DFT results

Calculations on 1T-NiTe2 (P-3m1) with GGA-PBE yield an E_form of -0.22 eV/atom. As measured, it has a formation enthalpy of -21 kcal/mol (298 K).
With r²SCAN, we obtain for Nb2Si (I4/mcm) a G-modulus of 108 GPa and a Young modulus of 274 GPa.
With r²SCAN+rVV10, we obtain for ThGeOTe2 (R-3m) an atomic volume of 26.5 Å³ per atom.
With GGA-PBE, we obtain for Ti2VO6 (P42/mnm) a bulk modulus K of 172 GPa.
With r²SCAN, we obtain for Lu3Pt5Al6 (Immm) an atomic volume of 17.1 Å³ per atom.
With r²SCAN+U+rVV10, we obtain for Ba2FeO3Br (P4/nmm) an E_form of -2.52 eV/atom.
Calculations on SrNiGe3 (I4mm) with r²SCAN yield a ρ_calc of 6.37 g cm⁻³, an E_hull (compound itself excluded from the hull) of -14 meV/atom, a cohesive energy Ec of 4.08 eV/atom and a density of states at the Fermi level of 0.34 per eV per atom.
With rev-vdW-DF2, we obtain for LiPO2F2 (C2/m) a computed difference between the minimum direct gap and the fundamental band gap of the freestanding monolayer of 0.00 eV, a monolayer ionization potential of 8.21 eV, a vacuum-level shift from one side of a freestanding layer to the other of 0.00 eV, a computed Eg(monolayer) − Eg(bulk) of 0.25 eV and an areal magnetization of an isolated monolayer of 0 μB per nm².
With a Pourbaix diagram (r²SCAN+D4, with tabulated energies of ions and oxides), we obtain for orthorhombic BiSbSe3 a max. dissolved or volatilized atom fraction (O and H not counted, pH 1, E = −0.7 to 0.7 V) of 80 %, a volume of oxygen-bearing solid products relative to the original volume at the maximum Pourbaix decomposition energy (pH 1, −0.7 to 0.7 V) of 0.0 and a maximum aqueous decomposition free energy ΔG_pbx between −0.7 and 0.7 V at pH 1 of 0.89 eV/atom.
Calculations on CoPt3 (P63/mmc) with GGA-PBE yield an E_form of -0.01 eV/atom.
Calculations on Ca3Fe2O6 (I4/mmm) with r²SCAN+U yield a ρ_calc of 3.97 g cm⁻³.
Calculations on BiAl2AsO6 (R3) with r²SCAN+rVV10 yield a bulk modulus K of 59 GPa.
Calculations on Ra2TiPoO6 (R3m) with HSE yield a computed band gap Eg of 3.80 eV.
Calculations on LiCrVTe3 (R-3) (transition: Curie) with r²SCAN+rVV10 fit to orders, mean field yield a MFA Curie temperature from a fit to different magnetic orderings of 451 K.
Calculations on Heusler Co2ZrSn (Fm-3m) with GGA-PBE yield an atomic volume of 15.6 Å³ per atom. Experimentally, it has a volume of 15.13 Å³/atom (diffraction).
Calculations on ScAlO (P4/nmm) with GGA-PBE yield a ρ_calc of 2.92 g cm⁻³, a cohesive energy Ec of 5.50 eV/atom and a density of states at the Fermi level of 0.36 per eV per atom.
Calculations on Pb2ThSi2O8 (P3) with HSE yield a computed smallest direct gap of 4.17 eV.
With r²SCAN, we obtain for Ba3Cd4Zn6Al2 (I4/mmm) an E_form of -0.25 eV/atom.
Calculations on GdCl2 (R3m) with r²SCAN+rVV10 yield a computed smallest direct gap of 1.44 eV.
With r²SCAN, we obtain for Li2RhF7 (C2/c) a magnetic moment of 0.00 μB per atom.
With r²SCAN, we obtain for FePdF5 (Pnna) a magnetic moment of 0.00 μB per atom.
With r²SCAN, we obtain for CeNiGa (P-62m) a ρ_calc of 8.29 g cm⁻³, an E_hull (compound itself excluded from the hull) of -44 meV/atom, a cohesive energy Ec of 4.42 eV/atom and a density of states at the Fermi level of 0.64 per eV per atom.
With r²SCAN+rVV10, we obtain for Be2(BO3)Br (R32) an atomic volume of 13.3 Å³ per atom.
Calculations on hexagonal Laves phase GdRe2 with r²SCAN yield a G-modulus of 36.8 GPa and a Young modulus of 104 GPa.
With r²SCAN, we obtain for Li5Nd4LuSe2S8 (P1) a ρ_calc of 4.11 g cm⁻³ and an E_hull (compound itself excluded from the hull) of 38 meV/atom.
Calculations on PdCu2Au2 (I4/mmm) with r²SCAN yield a ρ_calc of 14.28 g cm⁻³, a cohesive energy Ec of 3.84 eV/atom and a density of states at the Fermi level of 0.27 per eV per atom.
Calculations on alpha-KNO3 (Pnma) with HSE yield a computed band gap Eg of 5.00 eV.
With r²SCAN, we obtain for U3As2N2 (R-3m) an E_form of -1.45 eV/atom.
Calculations on Ni2RhAl3 (P4/mmm) with GGA-PBEsol yield an atomic volume of 12.2 Å³ per atom.
With r²SCAN, we obtain for LiDyPb (F-43m) an E_form of -0.45 eV/atom.
Calculations on chalcopyrite AgAlS2 (I-42d) with r²SCAN+rVV10 yield a computed smallest direct gap of 2.50 eV. Experimentally, it has a band gap of 3.13 eV (single crystal, room-temperature gap).
Calculations on PaCo2Ge2 (I4/mmm) with r²SCAN yield a maximum atomic magnetic moment μ_max of 1.07 μB, a saturation magnetisation μ_0M_s of 0.17 T and an absolute value of the spin polarization at EF of 23 %.